Computed values

Crystal, Space group, Functional, Remark, Result, experiment
Mn2O6TcTi, R-3, r2SCAN+U, -, largest site-resolved magnetic moment 4.15 Bohr magnetons; saturation magnetization 0.00 T; energy change from FM to the most stable non-FM ordering -124 meV per magnetic atom, -
CoCuO7P2, P1, r2SCAN+U, -, largest site-resolved magnetic moment 2.57 Bohr magnetons; saturation magnetization 0.00 T; energy change from FM to the most stable non-FM ordering -11 meV per magnetic atom, -
Fe4MnS7, C2, r2SCAN, -, largest site-resolved magnetic moment 4.04 Bohr magnetons; saturation magnetization 0.00 T, -
perovskite CrInO3, -, r2SCAN+U, -, largest site-resolved magnetic moment 2.41 Bohr magnetons; saturation magnetization 0.00 T; energy change from FM to the most stable non-FM ordering -17 meV per magnetic atom, "ordered moment = 2.5 μB (for Cr, at 1.5 K, by neutron diffraction, on a polycrystal)"
CoO4Ru, I41md, r2SCAN+U, -, largest site-resolved magnetic moment 1.03 Bohr magnetons; saturation magnetization 0.06 T; absolute spin polarisation at the Fermi level 33 %; energy change from FM to the most stable non-FM ordering -14.8 meV per magnetic atom, -
CCrHf2N2, C2/m, r2SCAN, -, largest site-resolved magnetic moment 2.19 Bohr magnetons; saturation magnetization 0.36 T; absolute spin polarisation at the Fermi level 46 %; energy change from FM to the most stable non-FM ordering 5 meV per magnetic atom, -
CoFe5P2, C2, PBE, -, largest site-resolved magnetic moment 2.26 Bohr magnetons; saturation magnetization 1.38 T; absolute spin polarisation at the Fermi level 38 %; energy change from FM to the most stable non-FM ordering 68 meV per magnetic atom, -
Cl26Mn12Ni, P-3, r2SCAN+U+rVV10, the magnetic order is undecided, largest site-resolved magnetic moment 4.49 Bohr magnetons; saturation magnetization 0.78 T; energy change from FM to the most stable non-FM ordering -11 meV per magnetic atom, -